| Crystal | Space group | Case | Method | Computed band-gap energy [eV] | measured |
|---|---|---|---|---|---|
| tetragonal Cr1 Re1 S6 | P4/m, tetragonal | at 20 gigapascals | r²SCAN | 0.00 | - |
| cubic Ba₂YNbO₆ (BYNO) | Fm3̄m, cubic | - | GW (G₀W₀@PBEsol) | 4.57 | band gap 3.8 eV (powder, diffuse reflectance) |
| monoclinic Ge1 Si2 | C2/m, monoclinic | - | PBE0 | 1.76 | - |
| Si2GeSn | P-4m2 | -1% uniaxial strain along [001] | GW (G₀W₀@PBE) | 0.61 | - |
| delafossite silver indium oxide | - | - | PBE | 0.33 | band gap 2.05 eV (3-layer polytype, powder, diffuse reflectance) |
| tetragonal Al1 N5 Sc4 | I4/mmm, tetragonal | - | PBEsol | 0.00 | - |
| orthorhombic B1 Ga1 N1 P1 | Pmm2, orthorhombic | - | HSE06 | 0.76 | - |
| wurtzite ZnS | P63mc | - | GW (G₀W₀@PBE) | 3.46 | band gap 3.91 eV (2H, 2 K, gap at Gamma) |
| HfMo2Se5Te | - | sheet | PW91 | 0.00 | - |
| NaAlMo2O8 | P-3m1 | at 1.5 GPa | HSE06@PBE | 5.68 | NaAlMo2O8 (monoclinic, C2/c) at ambient pressure: optical gap 4.5 eV (ceramic, diffuse reflectance) |
| NbSnS4 | C2/m | +1.6% biaxial strain in the (100) plane | PBE+D3(BJ) | 0.00 | - |
| cubic Al1 Cu1 Ni1 Rh1 | F4̄3m, cubic | - | PBE | 0.00 | - |
| RuAsP | Pmn21 | -0.75% uniaxial strain along [001] | HSE06 | 1.12 | unstrained RuAsP (phase not stated): band gap 0.8 eV |
| rhombohedral O1 Pb2 S1 | R3̄m, rhombohedral | using the Ba₂OS cell parameters | WC | 0.16 | - |
| tetragonal Ge2 O3 Zn1 | P4mm, tetragonal | - | HSE06@PBE | 1.98 | - |
| trigonal Al2 As1 P1 | P3m1, trigonal | - | HSE06 | 2.01 | - |